Calculated properties

crystal	space group	system	functional	result	experiment
orthorhombic MoCo	Pmma, no. 51	-	DFT-r2SCAN	a-axis lattice constant 4.234 Å; lattice parameter b 2.615 Å; lattice parameter c 4.567 Å; density 10.17 g/cc; nearest-neighbor distance averaged over all atoms 2.571 Å	-
Cu4O3	I41/amd	-0.8% biaxial strain in the (110) plane	DFT-r2SCAN	a-axis lattice constant 5.822 Å; lattice parameter c 9.766 Å; density 6.064 g/cc; nearest-neighbor distance averaged over all atoms 1.856 Å; distance from copper to the closest atom in its first coordination shell 1.823 Å; longest Cu–X distance (X = first-shell neighbor) 1.981 Å	unstrained Cu4O3 (I41/amd): a = 5.837, c = 9.932 Å; unstrained Cu4O3 (paramelaconite, tetragonal, I41/amd): density = 6.04 g/cm³
orthorhombic SrV10O15	Cmce, no. 64	uniaxially strained by +1% along [010]	DFT-PBEsol	a-axis lattice constant 11.35 Å; lattice parameter b 9.625 Å; lattice parameter c 9.282 Å; density 5.484 g/cc; nearest-neighbor distance averaged over all atoms 1.955 Å; distance from oxygen to the closest atom in its first coordination shell 1.876 Å	SrV10O15 (Cmce): a = 11.574, b = 9.915, c = 9.324 Å (diffraction, on the paper's own axes)
HfSiO4	I41/amd	+0.75% uniaxial strain along [110]	DFT-r2SCAN	a-axis lattice constant 6.566 Å; lattice parameter c 5.960 Å; density 6.995 g/cc; nearest-neighbor distance averaged over all atoms 1.705 Å; distance from hafnium to the closest atom in its first coordination shell 2.109 Å; longest Hf–X distance (X = first-shell neighbor) 2.257 Å	unstrained HfSiO4 (hafnon, I41/amd): a = 6.57, c = 5.96 Å; unstrained HfSiO4 (hafnon, zircon type, I41/amd): density = 7 g/cm³